First-principles data

Compound  Space group  System  Method  Remark  Cell volume per atom [A^3/atom]  lab value
IrPdNi₂Ge₂  #99  -  r²SCAN+rVV10  -  13.1  -
Cu$_{2}$Ga$_{2}$SeS$_{3}$  C2, no. 5  -  PET-OMAD-S (machine-learned potential)  -  19.0  -
rhombohedral lanthanum orthoferrite  -  (0001) in-plane biaxial strain of -1.2%  BEEF-vdW  doubtful  11.8  unstrained LaFeO3 (Pnma): volume 12.14 Å³/atom (275 K, diffraction)
FeAu$_{2}$Cu  P4/mmm, no. 123  -  PET-OMat-S (machine-learned potential)  -  15.1  -
InTeS  Cmcm, no. 63  at a pressure of 4.5 GPa  r2SCAN  -  24.7  -
Zr$_{2}$PdCu  P4/mmm, no. 123  -  HSE06  -  18.0  -
copper monoselenide  C2/m, no. 12  -  LDA  doubtful: it relaxed to a cell whose proportions differ from the given one's by over 8%  15.7  CuSe (P63/mmc): volume 19.31 Å³/atom (diffraction)
Cd$_{3}$HgS$_{2}$Se$_{2}$  R3m, no. 160  -  Stillinger-Weber (force field)  -  26.3  -
TaRu$_{2}$  Cmmm, no. 65  -  r2SCAN  -  14.9  -
RbH  P63/mmc  -  LDA  -  23.9  RbH (Fm-3m): volume 27.35 Å³/atom (298 K, diffraction)
AgCuAl2Te4  I-42m  -  PBEsol  -  28.3  -
Sn$_{3}$Ge$_{2}$Pb$_{7}$  Cm, no. 8  -  PET-OMat-S (machine-learned potential)  -  38.4  -